Q: What does rev-vdW-DF2 give for SnBiGaTe4 in R3m?
A: The formation enthalpy is -0.21 eV per atom.

Q: What does SevenNet-0 (machine-learned potential) give for HfSiO₄ in #187 (biaxial ε∥ = +2%, (101̄0) plane)?
A: The volume is 23.6 Å3/atom.
In experiments on unstrained HfSiO4 (I41/amd), the volume is 10.73 Å³/atom (diffraction).

Q: What does vdW-DF give for Y₂FeCo₃B₄ in #21 (uniaxial [001] strain of +2.4%)?
A: The volume is 12.6 Å3/atom.

Task: estimate the DFT (LDA) result for InGa3SeS3 in P3m1.
Answer: orientationally averaged effective hole mass (harmonic average) 0.297 m_0

Q: What does DFT-PBEsol give for ordered Mg₀.₂Cd₀.₈Se₀.₄Te₀.₆ in #119 (uniaxial [110] strain of -0.75%)?
A: The theoretical minimum direct band gap is 0.691 eV.

Q: What does DFT-r2SCAN give for 2H-SiC (initially wurtzite)?
A: The total energy with respect to the P63mc structure is 3.96 meV/atom.

Q: What does DFT-PBEsol give for TaNiSi₂ in #139?
A: The formation enthalpy is -0.26 eV per atom.

Q: What does DFT (LDA) give for Al₃NP₂ in #156 (biaxial ε∥ = -1.5%, (0001) plane)?
A: The volume is 16.2 Å3/atom.

Task: estimate the DFT-r2SCAN result for RuNi in #166 (biaxial ε∥ = +2%, (0001) plane).
Answer: strain along the (0001) plane normal -1.201 %

Q: What does DFT-PBEsol give for Ni₅Pd₃ in #139?
A: The mean density of states in a window of roughly ±0.2 eV centred on EF is 1.689 states/eV per atom, the spin polarisation in the vicinity of the Fermi level is -79.06 % and the largest on-site spin moment is 0.814 Bohr magnetons.

Task: estimate the PET-OMAD-S (machine-learned potential) result for MgZnO2 in P4/mmm (+2% biaxial strain in the (001) plane).
Answer: strain energy 6.163 meV/atom and mean biaxial stress (tension positive) 4.800 GPa

Q: What does MS2 give for CuBiSeCl₂ in #63 (remark: doubtful)?
A: The orientationally averaged effective hole mass (harmonic average) is 1.147 m_0.

Task: estimate the PET-OMat-S (machine-learned potential) result for Mg2Zn2S3Se in P3m1.
Answer: formation enthalpy -1.08 eV per atom

Q: What does DFT-PBE give for GaAlN2 in Cm?
A: The length of lattice vector a is 11.65 Å, the lattice parameter b is 3.173 Å, the c is 7.522 Å, the density is 4.626 g/cm³, the average nearest-neighbor distance is 1.922 Å and the interaxial angle β in the conventional cell is 105.0 °.

Task: estimate the PET-OMat-S (machine-learned potential) result for CoTaSi₂ in #47.
Answer: volume 13.4 Å3/atom

Q: What does DFT-PBE give for Nb₂WHfO₈ in #12?
A: The density is 7.746 g/cm³, the average nearest-neighbor distance is 2.027 Å, the length of lattice vector a is 9.881 Å, the lattice parameter b is 5.960 Å, the c is 4.922 Å and the interaxial angle β in the conventional cell is 90.39 °.

Q: What does DFT-PBEsol give for LuNi₄Sn in #216 (biaxial ε∥ = -1%, (001) plane)?
A: The density is 10.81 g/cm³, the average nearest-neighbor distance is 2.547 Å, the distance from nickel to the closest atom in its first coordination shell is 2.403 Å, the longest Ni–X distance (X = first-shell neighbor) is 2.441 Å and the strain along the (001) plane normal is 1.197 %.

Q: What does PET-OMAD-S (machine-learned potential) give for 2H-Ag (remark: without LO-TO splitting)?
A: The ω_max(Γ) is 171 1/cm.

Q: What does DFT-PBEsol give for a sheet of LiBiCl4?
A: The VBM depth below vacuum is 7.38 eV.

Q: What does DFT-PBEsol give for Pd₂Au₇Sn₃ in #156?
A: The density is 15.06 g/cm³, the average nearest-neighbor distance is 2.789 Å, the length of lattice vector a is 4.625 Å, the c is 11.59 Å and the average Au-site bond length (first coordination sphere) is 2.956 Å.

Q: What does DFT (LDA) give for Mg₂ScTaO₆ in #25 (remark: doubtful: it relaxed to a cell whose proportions differ from the given one's by over 8%)?
A: The orientationally averaged effective hole mass (harmonic average) is 1.299 m_0.

Q: What does DFT-PBE give for ordered PdTe₀.₅Se₀.₅S in #4 (remark: doubtful: it includes the strain energy of another functional's geometry)?
A: The formation enthalpy is -0.24 eV per atom.

Task: estimate the MACE-MPA-0 (machine-learned potential) result for ordered Na₀.₅Li₀.₅TaO₃ in #146.
Answer: volume 12.5 Å3/atom

Task: estimate the DFT-PBE result for Sr₂ScNbO₆ in #123.
Answer: theoretical energy gap 0.82 eV

Q: What does HSE06@PBE give for MgZn₂O₃ in #156 (biaxial ε∥ = +3%, (0001) plane)?
A: The theoretical minimum direct band gap is 2.933 eV.
In experiments on MgZn2O3 (alloy, P63mc), the band gap is 3.99 eV (film, optical transmission).

Task: estimate the DFT-PBEsol result for Ba₃ZrNb₂O₉ in #164 (remark: doubtful: it includes the strain energy of another functional's geometry).
Answer: formation enthalpy -3.10 eV per atom

Q: What does DFT-PBEsol give for ordered Sc₀.₇₅Al₀.₂₅N in #166?
A: The volume is 10.5 Å3/atom.

Task: estimate the DFT-PBE result for Ag₂PdSn in #25.
Answer: density 10.05 g/cm³, average nearest-neighbor distance 2.881 Å, length of lattice vector a 4.757 Å, lattice parameter b 6.167 Å, c 4.967 Å and mean bond length between the Pd site and its 12 nearest neighbours 2.954 Å

Q: What does DFT-r2SCAN give for ordered Ta₃.₅Nb₀.₅CN in #6?
A: The volume is 13.6 Å3/atom.

Task: estimate the HSE06@PBE result for ordered AlP₀.₂₅As₀.₅Sb₀.₂₅ in #6 (-2.25% biaxial strain parallel to (010), zero out-of-plane strain).
Answer: theoretical minimum direct band gap 1.466 eV

Task: estimate the DFT-PBE result for Al₃V₃N₈ in #166 (-4.5% biaxial strain parallel to (0001), zero out-of-plane strain).
Answer: average nearest-neighbor distance 1.830 Å, distance from nitrogen to the closest atom in its first coordination shell 1.790 Å and longest N–X distance (X = first-shell neighbor) 1.966 Å

Task: estimate the DFT-PBEsol result for chalcopyrite CuBS₂ (+1% biaxial strain parallel to (001), zero out-of-plane strain) (remark: doubtful).
Answer: mean biaxial stress (tension positive) 2.716 GPa